Simulation summary

[r2SCAN+rVV10, quasi-harmonic to first order] NaLi11P4 (Pm-3m): r²SCAN orientation-averaged coefficient of linear thermal expansion at room temperature = 38.9 ppm/°C, thermodynamic Gruneisen parameter γth at room temperature from the r2SCAN meta-GGA = 1.96, (∂P/∂T)_V at room temperature (r2SCAN) = 4.99 MPa/K
[Boltzmann equation in r2SCAN, with B's mass set to 27] AlBN2 (I-42d), temperature: 300, grain: 20, mass of: B, mass: 27.0: relative coherence contribution to the lattice thermal conductivity at room temperature (BTE, r2SCAN, one element's mass changed) = 0.53 %, four-phonon contribution to the total scattering rate of heat-carrying phonons at room temperature with one element's mass modified (BTE, r2SCAN) = 1.1 %, phonon MFP at 50% κL accumulation at room temperature from the r2SCAN BTE with the atomic mass of one element modified = 107.0 nm, κph,a (300 K, r2SCAN BTE, modified mass for one atomic species) = 90.93 W/(m K), b-axis lattice thermal conductivity at room temperature (BTE, r2SCAN) with the atomic mass of one element changed = 90.93 W/(m K), r²SCAN Boltzmann transport lattice thermal conductivity κ_lat along c at room temperature with an artificial mass for one element = 73.69 W/(m K)
[r2SCAN+rVV10] ordered Sn0.75Ge0.25Se2 (P-3m1): density ρ = 5.75 g/cm³, formation energy ΔEcp relative to the most competing phases = 45 meV/atom, cohesive energy (E_coh) = 3.37 eV per atom
[r²SCAN] NbGa2Al intermetallic (I4/mmm): E_form = -0.37 eV per atom
[HSE06] Sr2AlTaN4 (I-4): calculated minimum direct energy gap = 3.84 eV, calculated Eg (with SOC) = 3.79 eV, density ρ = 5.84 g/cm³, formation energy ΔEcp relative to the most competing phases = 92 meV/atom
[r²SCAN] scandium oxide (Sc3O4) (Cmmm): E_form = -3.53 eV per atom
[HSE06+D3] hafnium trisulphide (P2_1/m): calculated minimum direct energy gap = 1.97 eV, density ρ = 5.83 g/cm³, formation energy ΔEcp relative to the most competing phases = -75 meV/atom; vs experimental value: density = 5.7 g/cm³; HfS3 (monoclinic ZrSe3-type, P21/m): smallest direct gap = 2.3 eV (nanostructure, UV-vis-NIR absorption)
[HSE06] AlSi8As (Pmn2_1): HSE06 Fermi surface complexity factor for electrons = 5.9, effective mass m* of electrons along the axis of smallest mass from the HSE06 hybrid functional = 0.29 mₑ, effective mass m* of electrons along the axis of largest mass from the HSE06 hybrid functional = 0.37 mₑ, minimum same-k energy spacing from the lowest conduction band to the next near the conduction band minimum in HSE06 = 0.00 eV, assured electron complexity factor (HSE06) = 2.7, assured electron density-of-states effective mass (HSE06) = 0.59 mₑ
[r²SCAN] TiTaNiAl5 intermetallic (Pmm2): volume per atom = 14.8 Å³/atom
[r2SCAN+rVV10] Te7S2(010) surface (C2): γ_surf = 0.26 J/m²
[HSE06] ThH2S (Pmmn): calculated minimum direct energy gap = 2.64 eV
[r2SCAN, Reuss's bound at 300 K] lanthanum silver oxide (LaAgO2) (R-3m): bulk modulus (Reuss bound) at room temperature calculated with r²SCAN = 96.6 GPa